rhombohedral GeSe (R3m), +2% biaxial strain in the (0001) plane
functional: PET-MAD-S 1.6 (machine-learned potential)
remark: doubtful: it relaxed to a cell whose proportions differ from the given one's by over 8%
lowest optical phonon frequency at Γ (imaginary shown as negative): 107.2 cm⁻¹

CuAu-ordered GaInSb2, (001) in-plane biaxial strain of -1%
functional: LDA
lowest optical phonon frequency at Γ (imaginary shown as negative): 41.88 cm⁻¹

GaP (R-3m, #166), (0001)-plane biaxial strain: +3.6%, cell clamped out of plane
functional: PBEsol
lowest optical phonon frequency at Γ (imaginary shown as negative): 69.55 cm⁻¹

BC2N (P222_1, #17), uniaxial strain ∥ [001]: -1%
functional: PBEsol
lowest optical phonon frequency at Γ (imaginary shown as negative): 688.9 cm⁻¹
average electronic part of the relative permittivity: 5.659

GeNBr, free-standing 2D crystal
functional: PET-OMat-S (machine-learned potential)
lowest optical phonon frequency at Γ (imaginary shown as negative): 46.28 cm⁻¹

GaAuCl4 (C2/m, #12)
functional: MACE-MPA-0+D3(BJ) (machine-learned potential)
lowest optical phonon frequency at Γ (imaginary shown as negative): -36.28 cm⁻¹

Sb2S3, free-standing 2D crystal, -0.5% in-plane biaxial strain
functional: PBEsol+D3
lowest optical phonon frequency at Γ (imaginary shown as negative): 59.33 cm⁻¹

Zn4SSeTe2 (P3m1, #156)
functional: Stillinger-Weber (force field)
lowest optical phonon frequency at Γ (imaginary shown as negative): 27.26 cm⁻¹

L12 GaFe3, uniaxial strain ∥ [001]: -0.8%
functional: PET-OMat-S (machine-learned potential)
lowest optical phonon frequency at Γ (imaginary shown as negative): 180.0 cm⁻¹

InLaTe3 (P3m1, #156)
functional: r²SCAN+D3(BJ)
lowest optical phonon frequency at Γ (imaginary shown as negative): 24.37 cm⁻¹

4H-SiC, +3.6% shear deformation between [11-20] and [1-100]
functional: PBEsol
lowest optical phonon frequency at Γ (imaginary shown as negative): 185.4 cm⁻¹
average electronic part of the relative permittivity: 7.226
n_avg (long-wavelength limit, mean over directions): 2.688
measured: unstrained SiC (4-layer polytype, P63mc): electronic permittivity 6.56 (in the basal plane, long-wavelength limit of Cauchy fit to measured indices); unstrained SiC (4H, P63mc): refractive index 2.7

cubic perovskite AlLaO3, (111) in-plane biaxial strain of +1.5%
functional: PET-MAD-S 1.6 (machine-learned potential)
lowest optical phonon frequency at Γ (imaginary shown as negative): 127.8 cm⁻¹

Sn2GeSi (P-4m2, #115)
functional: r²SCAN+rVV10
lowest optical phonon frequency at Γ (imaginary shown as negative): 60.88 cm⁻¹

D022 Al3Ti
functional: PBE
lowest optical phonon frequency at Γ (imaginary shown as negative): 195.2 cm⁻¹

SnSi3C4 (P3m1, #156), (0001) in-plane biaxial strain of -3%
functional: PBEsol
lowest optical phonon frequency at Γ (imaginary shown as negative): 111.0 cm⁻¹
average electronic part of the relative permittivity: 7.801

D019 GaTi3 (P6_3/mmc, #194), (0001) in-plane biaxial strain of -0.75%
functional: PBEsol
lowest optical phonon frequency at Γ (imaginary shown as negative): 135.7 cm⁻¹

Mg2Cd2Se3Te (P3m1), +2.4% biaxial strain in the (0001) plane
functional: SevenNet-0+D3(BJ) (machine-learned potential)
lowest optical phonon frequency at Γ (imaginary shown as negative): 28.18 cm⁻¹

IrScKO4 (I4mm, #107)
functional: SevenNet-l3i5 (machine-learned potential)
lowest optical phonon frequency at Γ (imaginary shown as negative): -203.9 cm⁻¹

wurtzite MgTe (P63mc)
functional: optB88-vdW
lowest optical phonon frequency at Γ (imaginary shown as negative): 50.33 cm⁻¹

Li5NaP2 (P3m1, #156), (0001) in-plane biaxial strain of +2%
functional: PBEsol
lowest optical phonon frequency at Γ (imaginary shown as negative): 107.8 cm⁻¹
average electronic part of the relative permittivity: 6.949
n_avg (long-wavelength limit, mean over directions): 2.636

hexagonal ZnTe (P6_3mc, #186)
functional: PET-MAD-S 1.6 (machine-learned potential)
lowest optical phonon frequency at Γ (imaginary shown as negative): 45.99 cm⁻¹

ZrPbO3 (P4mm, #99)
functional: PBEsol
lowest optical phonon frequency at Γ (imaginary shown as negative): -57.68 cm⁻¹

Sn2CuPd (Pnnm, #58)
functional: WC
lowest optical phonon frequency at Γ (imaginary shown as negative): 45.43 cm⁻¹

SnCuAu2 (P-6m2, #187)
functional: PET-OMat-S (machine-learned potential)
remark: doubtful: it relaxed to a cell whose proportions differ from the given one's by over 8%
lowest optical phonon frequency at Γ (imaginary shown as negative): 63.96 cm⁻¹

MoWS4 (P-6m2, #187), (0001) in-plane biaxial strain of +2.4%
functional: PBE+D3(BJ)
lowest optical phonon frequency at Γ (imaginary shown as negative): 31.31 cm⁻¹

wurtzite InN (P63mc), +1.2% shear strain between [0001] and [1-100]
functional: PBEsol
lowest optical phonon frequency at Γ (imaginary shown as negative): 83.59 cm⁻¹

Al2B2N3P (P-6m2)
functional: rVV10
lowest optical phonon frequency at Γ (imaginary shown as negative): -525.3 cm⁻¹

ZrHfSe4 (P-3m1, #164), (0001) in-plane biaxial strain of +0.75%
functional: PET-OMat-S+D3(BJ) (machine-learned potential)
lowest optical phonon frequency at Γ (imaginary shown as negative): 29.02 cm⁻¹

NbHfGe4 (F222, #22)
functional: PET-MAD-S 1.6 (machine-learned potential)
lowest optical phonon frequency at Γ (imaginary shown as negative): 92.54 cm⁻¹

WTa7C6Si2 (Cm, #8)
functional: MACE-MPA-0 (machine-learned potential)
lowest optical phonon frequency at Γ (imaginary shown as negative): 56.31 cm⁻¹

Ti2SrPbO6 (Fm-3m, #225)
functional: MACE-MPA-0+D3(BJ) (machine-learned potential)
lowest optical phonon frequency at Γ (imaginary shown as negative): -122.3 cm⁻¹

Al2O3 (P-4m2, #115)
functional: PBEsol
lowest optical phonon frequency at Γ (imaginary shown as negative): -257.6 cm⁻¹